Q: What does HSE06 give for the (010) ordered In0.6Al0.4P0.2Sb0.8 surface [Cm, #8] (8.8 Å thick)?
A: The computed E_gap is 1.47 eV.

Q: What does PBEsol+DMFT give for V2S [P4/nmm, #129]?
A: The computed E_gap is 0.00 eV.

Q: What does r2SCAN+D3(BJ) give for a 2D sheet of MoVS3Se [Pm, #6] (1 ML)?
A: The computed E_gap is 0.00 eV.

As measured, BaTiO3 (tetragonal, P4mm) has a band gap of 3.3 eV.
Q: What does HSE06 give for rhombohedral BaTiO3 [R3m]?
A: The computed E_gap is 4.11 eV.

Task: estimate the HSE12 result for the (11-20) ordered Mg0.4Cd0.6Se0.2Te0.8 surface [R3m, #160] (9.0 Å thick).
Answer: computed E_gap 2.73 eV

Task: estimate the HSE06 result for Pd4P [I41/a, #88].
Answer: computed E_gap 0.00 eV

Task: estimate the r2SCAN+SOC result for Ba6IrPt [R-3, #148].
Answer: computed E_gap 0.00 eV

Q: What does r2SCAN+rVV10 give for Mo2WPt6Ni3 [Cmmm, #65]?
A: The computed E_gap is 0.00 eV.

Q: What does HSE06 give for the (10-10) ZnPbF6 surface [R-3, #148] (7.6 Å thick)?
A: The computed E_gap is 2.28 eV.

Task: estimate the sX-LDA result for the (110) YbBr2 surface [Pnnm, #58] (9.3 Å thick) (remark: 4f levels left out).
Answer: computed E_gap 4.93 eV

Q: What does GW (G0W0 from PBEsol) give for Cd2HgZnTe4 [P1]?
A: The computed E_gap is 0.88 eV.

Q: What does HSE06 give for a (100) film of PdAu (about 9 Å thick ({0001} on the underlying hexagonal axes), with Hg for the outermost Au)?
A: The computed E_gap is 0.00 eV.

Q: What does HISS give for Li2UF8 [I4/mmm]?
A: The computed E_gap is 5.73 eV.

Task: estimate the r2SCAN result for ordered Sn0.6Si0.1Ge0.3 [R3m, #160].
Answer: computed E_gap 0.00 eV

Q: What does r2SCAN give for the (001) LaCo4B4 surface [P42/n, #86] (5.6 Å thick)?
A: The computed E_gap is 0.00 eV.

Q: What does HISS give for a 2D sheet of ordered Hf0.5Zr0.5S0.5Se1.5 [Cm, #8] (1 ML)?
A: The computed E_gap is 1.67 eV.

Task: estimate the HSE06+D3 result for Bi5AsSb2Se4Te8 [Pm, #6].
Answer: computed E_gap 0.78 eV

Task: estimate the r2SCAN+SOC result for the (110) Ta4Al5 surface [I4/mmm, #139] (12.5 Å thick).
Answer: computed E_gap 0.00 eV

Q: What does HSE12 give for a (110) thin film of WIr (≈8-Å-thick layer, film plane {100} in the underlying cubic frame)?
A: The computed E_gap is 0.00 eV.

Measurements on bulk CaAlSi (phase not stated) find a band gap of 0 eV (a metal, no gap).
Task: estimate the r2SCAN+D3(BJ) result for the (110) surface of CaAlSi [I41md] (13.4 Å film).
Answer: computed E_gap 0.00 eV

Task: estimate the PBEsol result for the (110) IrCo2Ni2Al5 surface [P4mm, #99] (8.2 Å thick).
Answer: computed E_gap 0.00 eV

Task: estimate the PBEsol result for the (110) surface of RbNa2Bi [Fm-3m] (8.5 Å film).
Answer: computed E_gap 0.00 eV

Task: estimate the r2SCAN result for the (100) Zn2GaPN4 surface [I-4, #82] (4.5 Å thick).
Answer: computed E_gap 0.94 eV

Task: estimate the r2SCAN+D4 result for the (010) AgCdAlTe3 surface [Cm, #8] (4.4 Å thick).
Answer: computed E_gap 2.31 eV

Q: What does HSEsol give for the (100) ordered Cs0.5Rb0.5SbS2 surface [C2, #5] (11.8 Å thick)?
A: The computed E_gap is 2.47 eV.

Task: estimate the AK13 result for LiBa3SrB3N6 [R-3m, #166].
Answer: computed E_gap 3.85 eV

Q: What does PBEsol give for Cu2Al [I41/amd]?
A: The computed E_gap is 0.00 eV.

In the lab, bulk La2CrO6 (C2/c) shows a band gap of 2.39 eV (powder, diffuse reflectance absorption edge).
Q: What does HSE06 give for the (001) surface of La2CrO6 [C2/c] (8.0 Å film)?
A: The computed E_gap is 3.63 eV.

Q: What does HISS give for the (110) Y2NiZn surface [P4/mmm, #123] (7.2 Å thick)?
A: The computed E_gap is 0.00 eV.

Q: What does HSE06 give for the (010) HfZrBi surface [Pnma, #62] (7.8 Å thick)?
A: The computed E_gap is 0.00 eV.

Q: What does HISS give for the (10-10) surface of Sr3RhIn3Sn2 [P-62m] (13.3 Å film)?
A: The computed E_gap is 0.00 eV.

Q: What does MS-PBEl give for Hf2Cu2GeSiBiSb [I212121, #24]?
A: The computed E_gap is 0.00 eV.